Calculated properties

compound	space group	system	functional	result	expt.
rutile GeO2	P42/mnm	-1.5% biaxial strain in the (001) plane	PBEsol	G$_{Hill}$ 136.2 GPa; Hill-averaged Young's modulus 347.5 GPa; C$_{11}$ 328.2 GPa; C$_{12}$ 215.2 GPa; C$_{13}$ 185.8 GPa	unstrained GeO2 (P42/mnm): C11 337.2 GPa (single crystal, ultrasonics), C12 188.2 GPa (single crystal, ultrasonics); unstrained GeO2 (rutile structure, P42/mnm): C13 187.4 GPa (298 K); unstrained GeO2 (rutile, P42/mnm): shear modulus 150.9 GPa (293 K, Hill average of single-crystal elastic constants, ultrasonic pulse); unstrained GeO2 (tetragonal, P42/mnm): Young's modulus 378 GPa
chalcopyrite GaP$_{0.5}$As$_{0.5}$	-	-	PET-OMAD-S (machine-learned potential)	G$_{Hill}$ 41.45 GPa; Hill-averaged Young's modulus 104.1 GPa; C$_{11}$ 107.6 GPa; C$_{12}$ 52.31 GPa; C$_{13}$ 52.77 GPa; C$_{33}$ 108.0 GPa	-
α-germanium(II) telluride	-	-1% biaxial strain in the (0001) plane	PBEsol	G$_{Hill}$ 35.29 GPa; Hill-averaged Young's modulus 84.29 GPa; C$_{11}$ 111.5 GPa; C$_{12}$ 21.45 GPa; C$_{13}$ 27.03 GPa	unstrained GeTe (R3m): shear modulus 20 GPa (resonant ultrasound spectroscopy at room temperature), Young's modulus 50.9 GPa (resonant ultrasound spectroscopy at room temperature)
rhombohedral ordered Cd$_{0.5}$Zn$_{0.5}$Se$_{0.5}$Te$_{0.5}$	No. 160	-	PBEsol	G$_{Hill}$ 17.78 GPa; Hill-averaged Young's modulus 47.50 GPa; C$_{11}$ 71.92 GPa; C$_{12}$ 33.92 GPa; C$_{13}$ 33.69 GPa; C$_{33}$ 90.63 GPa	-
tetragonal Zr$_2$TaC$_3$	No. 139	-	PET-OMAD-S (machine-learned potential)	G$_{Hill}$ 159.3 GPa; Hill-averaged Young's modulus 389.9 GPa; C$_{11}$ 438.1 GPa; C$_{12}$ 189.7 GPa; C$_{13}$ 76.81 GPa; C$_{33}$ 551.5 GPa	-
hexagonal TiWRuC	No. 187	-	PET-MAD-S 1.6 (machine-learned potential)	G$_{Hill}$ 103.4 GPa; Hill-averaged Young's modulus 273.2 GPa; C$_{11}$ 426.9 GPa; C$_{12}$ 136.0 GPa; C$_{13}$ 173.5 GPa; C$_{33}$ 470.8 GPa	-
rock-salt silver monobromide	-	at 2 GPa	PBEsol	G$_{Hill}$ 11.29 GPa; Hill-averaged Young's modulus 31.96 GPa; C$_{11}$ 97.78 GPa; C$_{12}$ 45.31 GPa; C$_{44}$ 5.90 GPa	AgBr (Fm-3m) at ambient pressure: Young's modulus 24.7 GPa, C44 7.2 GPa (single crystal, 293 K, ultrasonic); AgBr (cubic, Fm-3m) at ambient pressure: C11 56.3 GPa (single crystal, 298 K), C12 32.8 GPa (single crystal, 298 K); AgBr (rock salt, Fm-3m) at ambient pressure: shear modulus 8.89 GPa (298 K, Hill average of single-crystal constants, ultrasonic pulse)
LaSc3P4	Pm-3m	-	LDA	G$_{Hill}$ 58.06 GPa; Hill-averaged Young's modulus 144.4 GPa; ω$_{max}$(Γ) of the simulation cell 372.2 cm^-1; Voigt-Reuss-Hill Poisson ratio ν$_{VRH}$ 0.244; polycrystalline longitudinal elastic wave velocity v$_l$ 6.436 km/s; transverse wave speed c$_T$ in a polycrystalline solid 3.747 km/s	-